Ni$_{3}$AuCu$_{2}$ in No. 191 was studied in r²SCAN, where its electronic density of states near the Fermi level (within about 0.2 eV) equals 0.844 states/eV per atom, its spin polarisation near the Fermi level equals -62.67 % and its highest spin magnetic moment among all atomic sites equals 0.480 μ_B.
Within MACE-MPA-0+D3(BJ) (machine-learned potential), CuNbO$_{3}$ in No. 14 is found to have a B$_{0}$ of 158 GPa.
Within HSE, Sr$_{3}$AsClBr$_{2}$ in No. 123 (+1% isotropic strain within the (001) plane) is found to have an out-of-plane strain ε$_{⊥}$ for the (001) orientation of -0.250 %.
Within HSE, GaSbAl$_{4}$N$_{2}$P$_{4}$ in No. 8 is found to have a crystal density of 3.489 g/cm³, an average nearest-neighbor distance ⟨d$_{NN}$⟩ of 2.067 angstrom, an a of 6.321 angstrom, a lattice parameter b of 10.79 angstrom, a length of lattice vector c of 6.511 angstrom and a β (conventional cell) of 104.8 °.
Rb$_{2}$MgMnF$_{6}$ in No. 225 (FM) was studied in HSE, where its net spin moment equals 0.5 Bohr magnetons per atom.
In experiments on SrF2 (Fm-3m), the volume is 16.26 Å³/atom (diffraction). Ni2In-type SrF2 in P63/mmc was studied in HSE, where its mean atomic volume equals 14 Å^3/atom.
Within HISS, C$_{10}$H$_{10}$Br$_{2}$N$_{2}$ in No. 2 (pressure: 3 GPa) is found to have a computed smallest valence-to-conduction band gap at the same k-point of 2.216 eV.
Within SevenNet-l3i5 (machine-learned potential), ordered Cd$_{0.6}$Mg$_{0.4}$Te in No. 160 is found to have a mean atomic volume of 36 Å^3/atom.